First-principles data

r²SCAN+U predicts that Ca₄CrTiV₂O₁₂ (space group P1̄, No. 2) has a density of 4.25 g/cm³ and an energy above competing phases of 25 meV/atom.
r²SCAN+rVV10 gives vysotskite (PdS) (space group P42/m) a shear modulus of 35 GPa and a Young's modulus of 97 GPa.
In the lab, SnSe (Fm-3m) shows a volume of 27.27 Å³/atom (diffraction). r2SCAN predicts that π-tin(II) selenide (space group P2₁3, No. 198) has a volume of 28.6 Å³ per atom.
AMSET without the carriers' screening of phonons (r²SCAN's bands fitted to HSE06's, with spin-orbit coupling) gives Ag₂ZnSiTe₄ (space group I4̄, No. 82) (temperature: 300, bands: hse06, carriers: electrons, doping: 19) a Seebeck coefficient with 10¹⁹ electrons per cm³ at 300 K by AMSET of -205 μV/K, a peak power factor with electrons at 300 K by AMSET of 11.3 μW/(cm K²), a peak power factor with electrons at 300 K by AMSET along the best axis of 12.9 μW/(cm K²), a ratio of the best axis's peak power factor with electrons at 300 K by AMSET to the worst axis's at that doping of 1.6 and a peak figure of merit with electrons at 300 K for an assumed lattice of 0.28.